At the optB88-vdW level, monoclinic LaSbS<sub>2</sub>Br<sub>2</sub> in P2<sub>1</sub>/c shows an E<sub>f</sub> of -1.41 eV per atom.
At the rVV10 level, ZrGeO4 in I41/a shows an incompressibility of 203 GPa. Measurements on it find a bulk modulus of 238 GPa (high-pressure angle-dispersive powder X-ray diffraction).
According to LAK, blythite (Mn<sub>5</sub>Si<sub>3</sub>O<sub>12</sub>) has a spin magnetic moment of Mn of 4.42 Bohr magnetons.
At the PBEsol level, orthorhombic manganese niobate in Pbcn shows an ε<sub>inf</sub> of 8.18.